Computed values

| formula | symmetry | functional | volume [Å³ per atom] | observed |
|---|---|---|---|---|
| AlInN2 | P-4m2 | PBEsol+D3 | 12.8 | - |
| ordered Mg₀.₅Zn₀.₅O | P3m1, no. 156 | r2SCAN+D3(BJ)-ATM | 11.7 | - |
| GdNi₅ | P6/mmm, no. 191 | GGA-PBEsol | 13.1 | volume 13.76 Å³/atom (diffraction) |
| LiAlSi2O6 | C2/c | GGA-PBE | 10.1 | volume 9.76 Å³/atom (298 K, diffraction) |
| ordered Cd₀.₅Hg₀.₅Se | P3m1, no. 156 | MACE-MPA-0 (machine-learned potential) | 30.7 | - |
| Ir3Pt | Pm-3m | GGA-PBE | 14.8 | - |
| Y2Sc3Al2InN8 | Pmm2 | GGA-PBE | 11.9 | - |
| CaPdAuSi₂ | F222, no. 22 | PET-MAD-S 1.6 (machine-learned potential) | 18.0 | - |
| ordered In₀.₅Al₁.₅O₃ | R3, no. 146 | GGA-PBE | 9.7 | - |
| Li₂CuO₂ | Immm, no. 71 | GGA-PBEsol | 9.7 | volume 9.62 Å³/atom (diffraction) |
| Ta₅V | P2/m, no. 10 | r²SCAN | 17.4 | - |
| zinc blende AgI | - | GGA-PBEsol | 33.8 | volume 34.31 Å³/atom (diffraction) |
| beta-WP₂ | - | PET-MAD-S 1.6 (machine-learned potential) | 14.8 | volume 14.64 Å³/atom (diffraction) |
| ordered In₀.₇₅Al₀.₂₅Sb | Pmm2, no. 25 | GGA-PBE | 34.8 | - |
| Ge₂Bi₂S₂Te₃ | Cm, no. 8 | GGA-PBEsol | 28.4 | - |
| tetragonal KSbF₆ | P4₂/mcm, no. 132 | GGA-PBEsol | 16.8 | - |
| M-type LuTaO₄ | C2/c, no. 15 | GGA-PBE | 12.0 | LuTaO4 (P2/c): volume 11.92 Å³/atom (diffraction) |
| zinc-blende AlP | F-43m | PBE+D3(BJ) | 20.2 | - |
| diamond cubic Si | Fd-3m, no. 227 | r²SCAN | 20.1 | volume 20.02 Å³/atom (298 K, diffraction) |
| RhSi | P2₁/c, no. 14 | PET-OMAD-S (machine-learned potential) | 13.0 | volume 13.04 Å³/atom (diffraction) |
| epsilon-Lu₂S₃ | - | PET-OMat-S (machine-learned potential) | 23.8 | - |
| NiCu₅ | C2/m, no. 12 | GGA-PBEsol | 11.2 | - |
| MnFe2Co | Imma | GGA-PBEsol | 11.0 | - |
| WNbSi₄ | I4₁/amd, no. 141 | PET-MAD-S 1.6 (machine-learned potential) | 13.9 | - |
| In₆Ga₆S₆Te₅Se | P31m, no. 157 | PET-OMat-S+D3(BJ) (machine-learned potential) | 27.6 | - |
| Mg₃Cd₂ZnO₆ | C2/m, no. 12 | GGA-PBE | 11.1 | - |
| ordered In₀.₅Ga₀.₅Sb | Cm, no. 8 | GGA-PBEsol | 24.8 | - |
| rhombohedral Bi₂Te₃ | - | PET-OMat-S+D3(BJ) (machine-learned potential) | 33.8 | volume 33.95 Å³/atom (diffraction) |
| ordered NiGe₀.₅Si₀.₅ | P2₁/m, no. 11 | GGA-PBE | 13.0 | - |
| Mg₃Au | P-3c1, no. 165 | EAM (force field) | 22.1 | volume 19.73 Å³/atom (diffraction) |
| LaYTa₂O₈ | C2, no. 5 | MACE-MPA-0 (machine-learned potential) | 13.3 | - |
| L10 PtZn | - | GGA-PBE | 14.6 | volume 14.40 Å³/atom (diffraction) |